Computed values

| compound | space group | case | lab value | method | remark | result |
|---|---|---|---|---|---|---|
| In2Al2AsP3 | P3m1 | - | - | rev-vdW-DF2 | - | calculated smallest direct gap 0.816 eV |
| Pd2AgAu | P2/m | - | - | r²SCAN | without LO-TO splitting | highest zone-center phonon frequency 197 cm-1 |
| AlGaSb2O8 | P2 | -1% biaxial strain in the (001) plane | - | PET-OMat-S (machine-learned potential) | - | energy relative to the unstrained cell 2.373 meV/atom; mean in-plane stress, positive in tension -3.643 GPa |
| K2Li2Cd2Se3S | C2 | - | - | GGA-PBEsol | - | static dielectric constant 13.0 |
| BaMgAu2 | R-3m | - | - | GGA-PBEsol | without LO-TO splitting | highest zone-center phonon frequency 254 cm-1 |
| ScSbO4 | Cmmm | - | - | LDA | - | calculated band gap 1.27 eV |
| AgCuIn2Se2Te2 | C2 | - | - | r2SCAN+D4+SOC | - | volume 28.8 Å³/atom |
| AgNi2Sn | P4/mmm | - | - | r2SCAN+rVV10 | - | formation energy 0.03 eV/atom |
| HfCuSn | F-43m | on the lattice of HfIrSn | - | LDA | - | density of states within about 0.2 eV of the Fermi level 0.575 states/eV per atom; mean Fermi velocity 5.119 10⁵ m/s |
| TiZrTa2Si2 | I4mm | - | - | HSE06 | without LO-TO splitting | highest zone-center phonon frequency 402 cm-1 |
| HfWS2Te2 | P3m1 | - | - | HSE06 | - | density of states within about 0.2 eV of the Fermi level 0.230 states/eV per atom |
| GaAlB2N4 | R3m | at 20 GPa | - | GGA-PBEsol | - | calculated smallest direct gap 3.721 eV |
| YGaAl2 | P4/mmm | - | - | MACE-MPA-0 (machine-learned potential) | - | elastic constant C44 60.91 GPa; Poisson's ratio (Hill average) 0.190; longitudinal speed of sound in a polycrystal 5.518 km/s; transverse speed of sound in a polycrystal 3.415 km/s; elastic Debye temperature 417.6 K |
| Sr2PdCu | R3m | -3% biaxial strain in the (11-20) plane, other dimensions held | - | r²SCAN | - | mean distance to the nearest neighbour 2.800 Å; shortest distance from Pd to its first shell of neighbours 2.475 Å; longest distance from Pd to its first shell of neighbours 2.493 Å |
| SrPt3Al2 | P6/mmm | on the lattice of LaPt3Al2 | - | r²SCAN | - | resistivity from phonons at 300 K (in the basal plane) 27.33 μΩ cm; resistivity from phonons at 300 K (along c) 4.620 μΩ cm; electron-phonon coupling constant λ 0.297; electrons' mean free path at 300 K 15.03 nm |
| Sn2Si2CGe3 | Amm2 | - | - | r²SCAN | - | calculated band gap 0.00 eV |
| AuCu3 | I4/mmm | - | - | r²SCAN | - | lattice constant a 3.738 Å; lattice constant c 7.465 Å; density 12.34 g/cm³; mean distance to the nearest neighbour 2.641 Å |
| MgTiCu2 | P4/mmm | - | - | GGA-PBEsol | - | elastic constant C12 93.02 GPa; elastic constant C13 79.72 GPa; elastic constant C33 144.2 GPa; elastic constant C44 62.25 GPa; largest spin moment on one atom 0.264 μB; Drude plasma energy (mean over directions) 4.663 eV |
| CdHgZn2Se4 | P-42m | - | - | HSE06 | - | mean electron effective mass 0.10 m_e |
| InGa5Sb6 | R3 | +2% biaxial strain in the (0001) plane | - | PET-OMAD-S (machine-learned potential) | - | volume 30.4 Å³/atom |
| Ga5PAs3Sb | Imm2 | - | - | GGA-PBEsol | - | bulk modulus 68 GPa |
| LiCO3 | R-3c | - | - | r²SCAN | - | density 2.330 g/cm³; mean distance to the nearest neighbour 1.443 Å; lattice constant a 4.591 Å; lattice constant c 15.69 Å; mean distance from the Li site to its 6 nearest neighbours 2.124 Å |
| As2O3 | R3m | - | As2O3 (P21/c): volume = 15.30 Å³/atom (diffraction) | LDA | doubtful: it relaxed to a cell whose proportions differ from the given one's by over 8% | volume 16.7 Å³/atom |
| Cu4In3GaO8 | P-3m1 | - | - | PBE0-1/3 | - | calculated band gap 3.21 eV |
| ZrTiSi | Fmmm | - | - | r2SCAN+SOC | - | volume 17.4 Å³/atom |
| Ti3S3Se2Te | P3m1 | - | - | optPBE-vdW | - | density of states within about 0.2 eV of the Fermi level 0.352 states/eV per atom |
| MgHf2C | P6_3/mmc | on the lattice of MgTi2C | - | HSE06 | - | density of states within about 0.2 eV of the Fermi level 0.517 states/eV per atom |
| WPd4 | I4/m | - | - | r2SCAN+SOC | - | calculated band gap 0.00 eV |
| HfCo3Al2 | P4/mmm | - | - | SevenNet-0 (machine-learned potential) | - | bulk modulus 176 GPa |
| CdHg2ZnS4 | R3m | - | - | r2SCAN+rVV10 | - | volume 23.8 Å³/atom |
| LiIn2BiS2 | I-4m2 | - | - | vdW-DF-cx | - | volume 27.5 Å³/atom |
| CaLaN4 | C2 | on the lattice of SrLaN4 | - | r²SCAN | - | calculated band gap 0.00 eV |